First-principles data

When SrLaAgS2Te (Cmcm) is calculated with DD-PBE0, the theoretical widest DOS gap near the Fermi level E<sub>F</sub> is 2.187 eV and the theoretical HOMO-LUMO gap is 2.187 eV. We ran DFT (PBEsol) on a neutral Au vacancy in KAuSe2 (P4/mbm) (32-atom cell) and found that its theoretical widest DOS gap near the Fermi level E<sub>F</sub> is 0.259 eV and its theoretical HOMO-LUMO gap is 0.000 eV. When SrCdSbBr (R-3m) is calculated with rev-vdW-DF2, the theoretical widest DOS gap near the Fermi level E<sub>F</sub> is 0.251 eV and the theoretical HOMO-LUMO gap is 0.251 eV. When β-HgS (F-43m) is calculated with M06-2X, the theoretical widest DOS gap near the Fermi level E<sub>F</sub> is 2.710 eV and the theoretical HOMO-LUMO gap is 2.710 eV. In the lab, HgS (F-43m) shows an optical gap of 0.54 eV (film, absorption edge from transmission and reflection). When Na<sub>4</sub>TlI<sub>5</sub> (Immm) is calculated with N12-SX, the theoretical widest DOS gap near the Fermi level E<sub>F</sub> is 3.888 eV and the theoretical HOMO-LUMO gap is 3.888 eV. We ran r²SCANh on ScGa<sub>3</sub>Al<sub>2</sub>N<sub>6</sub> (R3) and found that its theoretical widest DOS gap near the Fermi level E<sub>F</sub> is 3.927 eV and its theoretical HOMO-LUMO gap is 3.927 eV. We ran DFT (PBEsol) on a B substitutional on Be (B<sub>Be</sub>) in BeHgS<sub>2</sub> (P-4m2) (1 in 8) and found that its theoretical widest DOS gap near the Fermi level E<sub>F</sub> is 0.945 eV and its theoretical HOMO-LUMO gap is 0.000 eV. We ran hybrid DFT (HSE06) on a Pt substitutional on Li (Pt<sub>Li</sub>) (site 1 of 2) in Li<sub>2</sub>MgMnF<sub>6</sub> (R3) (1 in 8) (remark: doubtful) and found that its theoretical widest DOS gap near the Fermi level E<sub>F</sub> is 2.523 eV. We ran MGGAC on NaHgBiF6 (P3) and found that its theoretical widest DOS gap near the Fermi level E<sub>F</sub> is 3.881 eV and its theoretical HOMO-LUMO gap is 3.881 eV. When MgSc<sub>2</sub>SnN<sub>4</sub> (Pmm2) is calculated with r²SCAN+rVV10, the theoretical widest DOS gap near the Fermi level E<sub>F</sub> is 1.060 eV and the theoretical HOMO-LUMO gap is 1.060 eV. When pilsenite (Bi<sub>4</sub>Te<sub>3</sub>) (R-3m) is calculated with r²SCAN0 (remark: doubtful), the theoretical widest DOS gap near the Fermi level E<sub>F</sub> is 0.563 eV and the theoretical HOMO-LUMO gap is 0.563 eV. When As substituting for Te (site 1 of 3) in CuHg2AlTe4 (Pmn21) (12.5% As) is calculated with hybrid DFT (HSE06) (remark: doubtful: the k-mesh, or the interpolation on it, may be too coarse), the theoretical widest DOS gap near the Fermi level E<sub>F</sub> is 0.900 eV. When a Ge substitutional on Al (Ge<sub>Al</sub>) (site 2 of 2) in In<sub>2</sub>AlP<sub>3</sub> (Pm) (1 in 4) is calculated with LDA (VWN), the theoretical widest DOS gap near the Fermi level E<sub>F</sub> is 0.259 eV and the theoretical HOMO-LUMO gap is 0.000 eV. We ran hybrid DFT (HSE06) on a Ga substitutional on Si (Ga<sub>Si</sub>) in Ca<sub>2</sub>GeSiN<sub>4</sub> (I-4) (1 in 4) and found that its theoretical widest DOS gap near the Fermi level E<sub>F</sub> is 3.787 eV, its theoretical HOMO-LUMO gap is 0.343 eV, its total magnetization of the cell is 1 μ_B and its maximum spin magnetic moment on a single atom is 0.142 μ_B. When Tl<sub>5</sub>Cl<sub>3</sub>Br<sub>2</sub> (C2/m) is calculated with TM, the theoretical widest DOS gap near the Fermi level E<sub>F</sub> is 2.226 eV and the theoretical HOMO-LUMO gap is 2.226 eV. We ran DD-RSH-CAM on a Se substitutional on O (Se<sub>O</sub>) in SrCu<sub>2</sub>O<sub>4</sub> (I4<sub>1</sub>/a) (1 in 16) and found that its theoretical widest DOS gap near the Fermi level E<sub>F</sub> is 1.925 eV and its theoretical HOMO-LUMO gap is 1.925 eV. We ran TPSSh on CaSiO<sub>3</sub>-walstromite and found that its theoretical widest DOS gap near the Fermi level E<sub>F</sub> is 6.076 eV and its theoretical HOMO-LUMO gap is 6.076 eV. We ran r²SCAN50 on rhombohedral KNbO3 (R3m) and found that its theoretical widest DOS gap near the Fermi level E<sub>F</sub> is 6.861 eV and its theoretical HOMO-LUMO gap is 6.861 eV. When CsMg<sub>2</sub>Cd<sub>2</sub>As<sub>3</sub> (Pmmm) is calculated with hybrid DFT (HSE06), the theoretical widest DOS gap near the Fermi level E<sub>F</sub> is 1.319 eV and the theoretical HOMO-LUMO gap is 1.319 eV. We ran HSEsol on a neutral Cr vacancy in CsCrTe2 (R3m) (28-atom cell) and found that its theoretical widest DOS gap near the Fermi level E<sub>F</sub> is 0.574 eV, its theoretical HOMO-LUMO gap is 0.000 eV, its total magnetization of the cell is 15 μ_B and its maximum spin magnetic moment on a single atom is 3.405 μ_B. We ran evGW@r²SCAN on θ-Al2O3 (C2/m) and found that its theoretical widest DOS gap near the Fermi level E<sub>F</sub> is 8.556 eV and its theoretical HOMO-LUMO gap is 8.556 eV. Experimentally, it has a band gap of 7.4 eV (θ). When a Mg substitutional on W (Mg<sub>W</sub>) in tetragonal WO<sub>3</sub> (P4/ncc) (1 in 8) is calculated with hybrid DFT (HSE06) (remark: doubtful: the cells may differ in a second way, such as a distortion that only some of them made, so their differences needn't come from the stated change), the theoretical widest DOS gap near the Fermi level E<sub>F</sub> is 1.112 eV. Experiment gives undoped WO3 (phase not stated) a band gap of 2.7 eV (indirect, approximate). When neutral interstitial Cu (Cu<sub>i</sub>) in Rb<sub>2</sub>CdNiF<sub>6</sub> (Fm-3m) (30-atom cell) is calculated with DFT (r2SCAN) (remark: not the ground state), the theoretical widest DOS gap near the Fermi level E<sub>F</sub> is 1.159 eV and the theoretical HOMO-LUMO gap is 0.302 eV. We ran vdW-DF-cx on a sheet of WSSe and found that its theoretical widest DOS gap near the Fermi level E<sub>F</sub> is 1.651 eV and its theoretical HOMO-LUMO gap is 1.651 eV. We ran MS0 on a C substitutional on N (C<sub>N</sub>) (site 1 of 6) in Y<sub>2</sub>Sc<sub>3</sub>AlN<sub>6</sub> (Pm) (1 in 12) and found that its theoretical widest DOS gap near the Fermi level E<sub>F</sub> is 0.307 eV and its theoretical HOMO-LUMO gap is 0.000 eV. We ran hybrid DFT (HSE06) on an In substitutional on Al (In<sub>Al</sub>) (site 3 of 3) in Sc<sub>2</sub>GaAl<sub>3</sub>N<sub>6</sub> (P4mm) (1 in 12) and found that its theoretical widest DOS gap near the Fermi level E<sub>F</sub> is 1.929 eV and its theoretical HOMO-LUMO gap is 1.929 eV. When a Cd substitutional on Ag (Cd<sub>Ag</sub>) (site 2 of 2) in Sc<sub>3</sub>PdAg<sub>3</sub>O<sub>8</sub> (C2/m) (1 in 6) is calculated with LC-ωPBE (remark: doubtful: the cells may differ in a second way, such as a distortion that only some of them made, so their differences needn't come from the stated change), the theoretical widest DOS gap near the Fermi level E<sub>F</sub> is 2.218 eV. We ran v2-sregTM on neutral interstitial Ne (Ne<sub>i</sub>) in K<sub>2</sub>ScTlBr<sub>6</sub> (R3) (30-atom cell) (remark: doubtful: the cells may differ in a second way, such as a distortion that only some of them made, so their differences needn't come from the stated change) and found that its theoretical widest DOS gap near the Fermi level E<sub>F</sub> is 2.919 eV and its theoretical HOMO-LUMO gap is 2.919 eV. We ran HISS on a neutral vacancy on the Te sublattice (V<sub>Te</sub>) (site 7 of 7) in CdHgZn<sub>5</sub>Te<sub>7</sub> (R3m) (42-atom cell) and found that its theoretical widest DOS gap near the Fermi level E<sub>F</sub> is 1.637 eV and its theoretical HOMO-LUMO gap is 1.637 eV. We ran hybrid DFT (HSE06) on a H substitutional on O (H<sub>O</sub>) in rutile-type SiO<sub>2</sub> (12.5% H) and found that its theoretical widest DOS gap near the Fermi level E<sub>F</sub> is 4.003 eV and its theoretical HOMO-LUMO gap is 0.000 eV. In the lab, undoped SiO2 (P42/mnm) shows an optical gap of 8.75 eV (single crystal, 290 K, optical absorption threshold). When K2NaCoN6O12 (Fm-3) is calculated with PBEsol+SOC, the theoretical widest DOS gap near the Fermi level E<sub>F</sub> is 2.525 eV and the theoretical HOMO-LUMO gap is 2.525 eV. We ran HSE12 on Cu<sub>2</sub>HgBr<sub>3</sub>I (P1) and found that its theoretical widest DOS gap near the Fermi level E<sub>F</sub> is 2.051 eV and its theoretical HOMO-LUMO gap is 2.051 eV.